Calculated properties

Compound, Space group, experiment, Theory, Volume [Å3/atom]
B2 ruthenium aluminide, Pm3̄m, volume 13.39 Å³/atom (diffraction), SevenNet-l3i5 (machine-learned potential), 13.6
tetragonal yttrium indium nitride YInN₂, P4/mmm, -, RPBE, 14.5